| compound | space group | case | functional | remark | result | observed |
|---|---|---|---|---|---|---|
| alpha-Ta2C | P-3m1 | +3% uniaxial strain along [0001], other dimensions held | r2SCAN | - | D(E) averaged from about 0.2 eV below to about 0.2 eV above E$_F$ 0.226 states/eV per atom; strain energy E$_s$ 19.17 meV per atom; longitudinal stress in uniaxial tension (+) or compression (−) 14.25 GPa | - |
| B20 AlPt | - | P = 6 GPa | r2SCAN | - | D(E) averaged from about 0.2 eV below to about 0.2 eV above E$_F$ 0.148 states/eV per atom | - |
| HfTaCN | P4/mmm | - | PBE | - | D(E) averaged from about 0.2 eV below to about 0.2 eV above E$_F$ 0.319 states/eV per atom; average v$_F$ 9.004 10⁵ m/s | - |
| rock-salt tantalum monocarbide | - | P = 12 GPa | PBEsol | - | D(E) averaged from about 0.2 eV below to about 0.2 eV above E$_F$ 0.301 states/eV per atom; average v$_F$ 9.875 10⁵ m/s; polarization-averaged intraband plasma energy 8.475 eV; ρ$_{0λ}$ averaged over transport directions 6.814 10⁻¹⁶ Ω m² | TaC (Fm-3m) at ambient pressure: plasma energy = 7.9 eV (fit to optical phase data) |
| Cu3Au-type Cu$_3$Pt | - | P = 4.5 GPa | PBEsol | doubtful | D(E) averaged from about 0.2 eV below to about 0.2 eV above E$_F$ 0.464 states/eV per atom; average v$_F$ 5.166 10⁵ m/s | - |
| AlN$_2$Ti | P$\bar{4}$m2 | - | LDA | - | D(E) averaged from about 0.2 eV below to about 0.2 eV above E$_F$ 0.566 states/eV per atom; average v$_F$ 3.044 10⁵ m/s | - |
| α-tin | Fd$\bar{3}$m | +1% biaxial strain in (001), no Poisson relaxation | PBEsol+D3(BJ) | - | D(E) averaged from about 0.2 eV below to about 0.2 eV above E$_F$ 0.075 states/eV per atom | - |
| AlB2-type ZrB2 | P6/mmm | at 2.5 GPa | PBEsol | - | D(E) averaged from about 0.2 eV below to about 0.2 eV above E$_F$ 0.102 states/eV per atom; isotropic shear modulus μ (Hill approximation) 248.7 GPa; VRH-averaged elastic modulus E 565.9 GPa; elastic stiffness coefficient c$_{11}$ 602.2 GPa; elastic stiffness coefficient c$_{12}$ 62.46 GPa; elastic stiffness coefficient c$_{13}$ 137.3 GPa | ZrB2 (P6/mmm) at ambient pressure: shear modulus = 220 GPa (ceramic), Young's modulus = 503 GPa (297 K), C12 = 56.9 GPa (single crystal, 300 K); ZrB2 (hexagonal, P6/mmm) at ambient pressure: C11 = 568 GPa, C13 = 121 GPa |
| CuNiSn$_2$ | P$\bar{3}$m1 | same cell size and shape as AuCuSn$_2$ | revPBE | - | D(E) averaged from about 0.2 eV below to about 0.2 eV above E$_F$ 0.613 states/eV per atom; average v$_F$ 6.256 10⁵ m/s | - |
| Ta2Mo2CN | I-4m2 | - | PBEsol | - | D(E) averaged from about 0.2 eV below to about 0.2 eV above E$_F$ 0.451 states/eV per atom; isotropic shear modulus μ (Hill approximation) 158.3 GPa; VRH-averaged elastic modulus E 400.2 GPa; elastic stiffness coefficient c$_{11}$ 594.4 GPa; elastic stiffness coefficient c$_{12}$ 120.3 GPa; elastic stiffness coefficient c$_{13}$ 174.9 GPa | - |
| rock-salt zirconium monocarbide | Fm$\bar{3}$m | - | TPSS | - | D(E) averaged from about 0.2 eV below to about 0.2 eV above E$_F$ 0.153 states/eV per atom; average v$_F$ 5.686 10⁵ m/s | - |
| AlCuNbRh | P4mm | - | r2SCAN+SOC | - | D(E) averaged from about 0.2 eV below to about 0.2 eV above E$_F$ 0.591 states/eV per atom; average v$_F$ 4.203 10⁵ m/s | - |